First-principles data

With r2SCAN, we obtain for Sr4Ag3Zn [Pmm2] a volume of 31.6 Å^3/atom.
With r²SCANh, we obtain for Ba3Lu2O6 [I4/mmm] a volume of 17.9 Å^3/atom.
Calculations on NiMn2V3As6O24 [R3, no. 146] with r²SCAN+U yield a volume of 13.2 Å^3/atom.
Calculations on Pr4AsS3 [Pm-3m, no. 221] with r2SCAN yield a volume of 25.5 Å^3/atom.
Calculations on zirconium vanadium chloride (ZrVCl6) [P-31c, no. 163] with r²SCAN+U+rVV10 yield a volume of 24.6 Å^3/atom.
With r2SCAN, we obtain for Si(CN2)2 (silicon dicarbodiimide) [Pn-3m, no. 224] a volume of 20.9 Å^3/atom.
With r²SCANh, we obtain for sodium gold oxide (NaAu3O4) [Pm-3n, no. 223] a volume of 12.9 Å^3/atom.
With r2SCAN, we obtain for Sc6WO12 [R-3] a volume of 11.3 Å^3/atom. When Sc6WO12 (R-3) is measured, the volume is 11.64 Å³/atom (diffraction).
With HSE06, we obtain for In5CuSe4S4 [C2, no. 5] a volume of 26.8 Å^3/atom.
Calculations on NaCl-type protactinium monocarbide with PBEsol yield a volume of 15.9 Å^3/atom.
With r2SCAN, we obtain for Mn8Si2B3 [Pmmn] a volume of 10.8 Å^3/atom.
Calculations on CuZn2InSe4 [I-42m] with r²SCAN+rVV10 yield a volume of 23.3 Å^3/atom.
With HSE06, we obtain for strontium lanthanum oxide (SrLa2O4) [Cmce, no. 64] a volume of 18.9 Å^3/atom.
With r²SCAN+rVV10, we obtain for SiAsSe [P-1, no. 2] a volume of 25.1 Å^3/atom.
With HSE06+D3, we obtain for strontianite (strontium carbonate) a volume of 12.7 Å^3/atom. Measurements on SrCO3 (Pnma) find a volume of 12.95 Å³/atom (diffraction).
With HSE06, we obtain for thorium osmium telluride (Th3OsTe2) [Pnma, no. 62] a volume of 30.6 Å^3/atom.
Calculations on Bi2Te3-type In2Te3 [R-3m] with rev-vdW-DF2 yield a volume of 30.8 Å^3/atom. Measurements on In2Te3 (F-43m) find a volume of 35.18 Å³/atom (diffraction).
Calculations on barium titanium tantalum oxide (Ba3TiTa4O15) [Pc, no. 7] with r2SCAN yield a volume of 13.7 Å^3/atom.
With r²SCAN+rVV10, we obtain for Sb2TeBr [R-3m] a volume of 33.8 Å^3/atom.
With r2SCAN, we obtain for Ag5Au4Sn [P-1] a volume of 17.9 Å^3/atom.
With r²SCAN+rVV10, we obtain for Bi2Sr2O2Te3 [C2/m, no. 12] a volume of 28.0 Å^3/atom.
With r2SCAN, we obtain for YCrTeO6 [P-31c] a volume of 12.3 Å^3/atom.
Calculations on lead tin telluride (Pb3SnTe4) [P4/mmm, no. 123] with r²SCANh yield a volume of 34.1 Å^3/atom.
With HSE06, we obtain for Mg3Al2Se6 [R-3m] a volume of 23.6 Å^3/atom.